formula	space group	case	expt.	method	remark	result
ordered In0.5Ga0.5Se	P-6m2	-	-	PBE+D3	-	volume 27.6 Å³ per atom
rock-salt TiN	-	-	volume = 9.51 Å³/atom (diffraction)	GFN1-xTB (tight binding)	-	volume 9.2 Å³ per atom
Ni2CoSi6	P-3m1	(0001) plane strained biaxially by +0.75%	-	TPSS	-	density of states within about 0.2 eV of the Fermi level 0.201 states/eV per atom
Ba2RuTaO6	P4/mmm	-	-	SevenNet-l3i5 (machine-learned potential)	without LO-TO splitting	top optical phonon 686 cm⁻¹
Fe4RbKAs4	Cmmm	-	-	SevenNet-l3i5 (machine-learned potential)	-	lowest optical phonon at the zone centre (negative if imaginary) 73.92 cm⁻¹
PtTiSi	F-43m	uniaxial strain ε = -0.5% along [001]	-	CHGNet 0.3.0 (machine-learned potential)	-	volume 17.0 Å³ per atom
Li2HgBi	F-43m	-	-	PBEsol	-	volume 22.1 Å³ per atom
Ru3TiO8	C2/m	uniaxial strain ε = -3% along [001]	-	r²SCAN+rVV10	-	density of states within about 0.4 eV of the Fermi level 0.628 states/eV per atom
wurtzite GaN	-	(0001) plane strained biaxially by -1.5%	unstrained GaN (P63mc): volume = 11.52 Å³/atom (diffraction)	vdW-DF2	-	volume 12.3 Å³ per atom
Sn2GeSi	P-4m2	at 6 GPa	-	GFN1-xTB (tight binding)	-	lowest optical phonon at the zone centre (negative if imaginary) -52.41 cm⁻¹
ordered AlAs0.75Sb0.25	Pmm2	(100) plane strained biaxially by -0.8%	-	PBE	doubtful	static permittivity 12.3
Zr2HfPb3O9	P3m1	-	-	PBEsol	-	energy of formation -2.60 eV per atom
Fe11Gd3Si4	P6/mmm	-	-	PBE+U	-	volume 14.5 Å³ per atom
W2CGe	R-3m	-	-	r²SCAN	-	density 13.95 g/cm³; mean distance to the nearest neighbour 2.276 Å; lattice constant a 3.109 Å; lattice constant c 19.30 Å; mean distance from the Ge site to its 12 nearest neighbours 2.936 Å
Ru6PtNiSi4	Pm	-	-	LDA	-	density of states within about 0.4 eV of the Fermi level 0.807 states/eV per atom
wurtzite AlSb	P63mc	-	-	WC	-	lowest optical phonon at the zone centre (negative if imaginary) 45.20 cm⁻¹